DFT results

formula; symmetry; case; functional; remark; result; expt.
L12 CoPt₃; -; -; HSE12s; -; "density of states within about 0.4 eV of the Fermi energy 0.518 states/eV per atom; spin polarisation near the Fermi level -7.23 %; highest spin magnetic moment among all atomic sites 2.662 μ_B"; ordered moment = 1.64 μB (for Co, polarized neutron diffraction)
CdSnAsSb; R3m; Li substituting for Cd, 1 in 7; r2SCAN meta-GGA; -; density of states within about 0.4 eV of the Fermi energy 0.203 states/eV per atom; -
tetragonal Co-Pt compound Co₃Pt; I4/mmm; neutral Co vacancy defect (site 3 of 3), 32-atom cell; r2SCAN meta-GGA; -; "density of states within about 0.4 eV of the Fermi energy 0.829 states/eV per atom; spin polarisation near the Fermi level -70.80 %; net spin magnetisation per cell 48.2 μ_B; highest spin magnetic moment among all atomic sites 2.113 μ_B"; -
rhombohedral Mg-Zn compound Mg₅Zn; R32; -; HISS; doubtful; density of states within about 0.4 eV of the Fermi energy 0.273 states/eV per atom; -